First-principles data

Compound	Symmetry	Case	Theory	Result	observed
monoclinic Nb2V2Pt	P2/m, No. 10	superlattice with 1/1 periodicity	MS2	density of states within about 0.4 eV of the Fermi level 1.123 states/eV per atom	-
tetragonal Ni3Pt	I4/mmm, No. 139	-	HSE	density of states within about 0.4 eV of the Fermi level 0.422 states/eV per atom; spin polarisation near the Fermi level -52.35 %; largest spin moment on one atom 1.081 μB	-
rhombohedral zinc germanium diphosphide	R3m, No. 160	-	HSE	calculated band gap 0.0 eV	ZnGeP2 (I-42d): band gap 2.0 eV (single crystal, absorption edge and electroreflectance)
orthorhombic chromium(III) nitride	Pnma, No. 62	-	r²SCAN	density of states within about 0.4 eV of the Fermi level 0.627 states/eV per atom	-
rhombohedral Mg4PdPtCu6	R-3m, No. 166	superlattice with 1/1 periodicity	MACE-MPA-0 (machine-learned potential)	volume 15 Å³/atom	-
Cs2BiSbTe4	Pm	2 + 2 superlattice	HSE	mean distance from Sb to its 6 nearest neighbours 3.100 Å; mean distance from Bi to its 6 nearest neighbours 3.158 Å	-
tetragonal ordered Ba0.5Sr0.5CdSb2	P4/nmm, No. 129	superlattice with 2/2 periodicity	LC-ωPBE	volume 30 Å³/atom	-
monoclinic LaGdTa2O8	P2, No. 3	superlattice with 1/1 periodicity	PBEsol+SOC	largest spin moment on one atom 6.744 μB; largest orbital moment on one atom, in size 0.016 μB	-
tetragonal CaYS2	P4/mmm, No. 123	-	r2SCAN+SOC	calculated band gap 0.0 eV	-
TiCu5	Cmmm	-	HSE	formation energy 0.1 eV/atom	-
scheelite hafnium germanate	-	-	MS2	mean electron effective mass 0.78 m_e	-
cubic ordered Mg0.75Zn0.25S	P-43m, No. 215	-	GGA-PBEsol	volume 22 Å³/atom	-